Computed values

| Compound | Space group | Theory | Result | measured |
|---|---|---|---|---|
| kamiokite (Mo₃Fe₂O₈) | - | r2SCAN+U | computed minimum direct energy gap 1.58 eV | band gap = 1.08 eV (300 K, ellipsometry) |
| K2HgTe | Fm-3m | DFT-HSE06 | computed minimum direct energy gap 2.38 eV | - |
| niobium vanadium oxide (NbVO₄) | #13 | r2SCANh | computed minimum direct energy gap 2.21 eV; ρ 5.32 g/cm³; energy above the convex hull of competing phases -44 meV atom⁻¹ | - |
| lanthanum aluminum fluoride (LaAlF₆) | #166 | r2SCAN0 | computed minimum direct energy gap 10.32 eV; ρ 5.12 g/cm³; energy above the convex hull of competing phases 39 meV atom⁻¹ | - |
| NaTeO₃ | #146 | DFT-HSE06 | computed minimum direct energy gap 2.49 eV | - |
| BeGe₂Si₃As₂ | #115 | HSEsol | computed minimum direct energy gap 1.19 eV; ρ 4.08 g/cm³; energy above the convex hull of competing phases 25 meV atom⁻¹ | - |
| sodium platinum hydride (Na₂PtH₄) | #139 | PBE0 | computed minimum direct energy gap 3.96 eV; ρ 4.42 g/cm³ | - |
| Ga₂LiSbTe₂ | #119 | DFT-HSE06 | computed minimum direct energy gap 1.12 eV | - |